Computed values

Task: estimate the Stillinger-Weber (force field) result for Hg$_2$Cd$_4$SSe$_5$ (space group No. 1).
Answer: volume 27.3 Å³ per atom

Task: estimate the PBE+D3(BJ) result for WMoS2Se2 (space group Pm) (remark: doubtful).
Answer: electron effective mass 0.57 electron masses

Q: What does SCAN give for AlPdLi$_2$ (space group No. 216) (remark: doubtful)?
A: The density of states within about 0.4 eV of the Fermi level is 0.360 states/eV per atom.

Task: estimate the DFT (LDA) result for the (100) surface of LaAlO3 (space group I4/mcm) (5.4 Å film).
Answer: computed band gap 3.57 eV
In the lab, bulk LaAlO3 (R-3c) shows a band gap of 5.6 eV (single crystal, optical measurement).

Task: estimate the DFT-PBE result for the (1 1 0) Mo$_4$Ti$_3$ surface (space group No. 12) (12.7 Å film).
Answer: surface energy 2.57 J/m²

Task: estimate the DFT (LDA) result for the (110) surface of RuCoAl2 (space group P4/mmm) (6.2 Å film).
Answer: magnetic moment 0.12 μB per atom

Task: estimate the MACE-MPA-0 (machine-learned potential) result for MnCoAs (space group P-62m).
Answer: formation energy -0.27 eV per atom

Q: What does rev-vdW-DF2 give for Sn$_2$Ge$_2$TeSe$_3$ (space group No. 6)?
A: The hole mass (harmonic mean over directions) is 0.317 m_e and the energy of mixing from SnGeSe2 and SnGeTe2 in the Pmn21 structure is -0.228 meV/atom.

Q: What does DFT-PBEsol give for the (11-20) surface of TaInS2 (space group P-6m2) (4.9 Å film)?
A: The surface energy is 1.27 J/m².

Q: What does DFT-r2SCAN give for Bi substituting for Ta in a sheet of TaS2 (1 in 12)?
A: The density of states within about 0.4 eV of the Fermi level is 0.403 states/eV per atom.

Q: What does DFT-PBE give for Au substituting for Cd (site 1 of 5) in Cd5ZnSSe5 (space group Cm) (10% Au) (remark: doubtful: the moment doesn't fit the electron count, so bands are partly filled on this k-mesh)?
A: The net spin moment of the cell is 0.541 μB and the largest spin moment on one atom is 0.120 μB.

Task: estimate the DFT-PBE result for a $\mathrm{Si_{Zn}}^{0}$ center in ZnMgSiO$_4$ (space group No. 74) (28-atom cell).
Answer: mean outward shift of the defect site's first shell of neighbours 0.151 Å and largest shift of a host atom 2.203 Å

Q: What does DFT-PBE give for the (1 1 0) B2 RuSc surface (13.6 Å film)?
A: The work function is 4.12 eV.

Task: estimate the PBE+D3(BJ) result for a sheet of ZnGeBr$_6$ (space group No. 146) (1 layer).
Answer: formation energy -0.77 eV per atom

Task: estimate the HSE06@PBE result for the (1 1 0) zinc blende SiGe surface (9.8 Å film, hydrogen-capped).
Answer: computed band gap 1.67 eV
In the lab, Si0.5Ge0.5 (alloy, amorphous) shows an optical gap of 1.43 eV (film, hydrogenated a-Si,Ge:H, about 50 at.% Ge, magnetron sputtered, Tauc plot).

Task: estimate the DFT-PBEsol result for the (11-20) surface of NiCu2Al (space group R-3m) (5.2 Å film).
Answer: density of states within about 0.2 eV of the Fermi level 0.753 states/eV per atom

Q: What does DFT-PBEsol give for the (1 0 0) CuZrSiAs surface (space group No. 129) (7.3 Å film)?
A: The density of states within about 0.2 eV of the Fermi level is 0.514 states/eV per atom.

Q: What does rVV10 give for a sheet of CdI2-type MgI2 (space group P-3m1) (3 layers)?
A: The electron affinity is 3.04 eV.

Q: What does DFT-r2SCAN give for NbTaAl$_2$O$_8$ (space group No. 65)?
A: The computed band gap is 2.03 eV.

Q: What does HSE06@PBE give for galena (PbS) (space group No. 225)?
A: The computed widest gap near the Fermi level is 0.652 eV and the computed gap between filled and empty levels is 0.652 eV.
When it is measured, the band gap is 0.41 eV (cubic, 298 K).

Q: What does r²SCAN+rVV10 give for TiGeSi (space group No. 44)?
A: The density of states within about 0.4 eV of the Fermi level is 0.490 states/eV per atom.

Q: What does DFT-PBE give for RuNi2Si6 (space group I4/mmm)?
A: The bulk modulus is 153 GPa.

Q: What does DFT (LDA) give for the (11$\bar{2}$0) HgGeSb$_2$ surface (space group No. 160) (6.7 Å film)?
A: The computed band gap is 0.00 eV.

Task: estimate the PET-MAD-S 1.6 (machine-learned potential) result for the (010) surface of W3Mo (space group Immm) (6.8 Å film).
Answer: surface energy 3.40 J/m²

Q: What does DFT-HSE06 give for the (10$\bar{1}$0) GaScN$_2$ surface (space group No. 166) (5.4 Å film)?
A: The computed smallest direct gap is 1.785 eV.

Q: What does DFT-PBEsol give for the (11$\bar{2}$0) InN surface (5.4 Å film)?
A: The computed band gap is 0.35 eV.
Experimentally, bulk InN (wurtzite, P63mc) has a band gap of 0.7 eV (298 K, approximate).

Q: What does r²SCAN+D3(BJ) give for a sheet of GaInS$_2$ (space group No. 186) (3 layers) (remark: doubtful)?
A: The electron affinity is 5.19 eV.

Q: What does DFT-PBEsol give for a $\mathrm{I_{Te}}$ center in a sheet of WTe$_2$ (1 in 24) (remark: doubtful)?
A: The work function is 3.57 eV.

Q: What does PBE+SOC give for WC-type MoN?
A: The density of states within about 0.4 eV of the Fermi level is 0.568 states/eV per atom.

Task: estimate the DFT-PBEsol result for Zr$_4$Hf (space group No. 187).
Answer: elastic constant C33 190.5 GPa, elastic constant C44 31.90 GPa and Poisson's ratio (Hill average) 0.323

Q: What does DFT-PBEsol give for the (11-20) surface of Pb2SSe (space group R-3m) (8.6 Å film)?
A: The ionization energy is 4.77 eV.

Q: What does PBEsol+D3(BJ) give for Na2HF (space group P4/mmm) (remark: doubtful: it includes the strain energy of another functional's geometry)?
A: The formation energy is -1.52 eV per atom.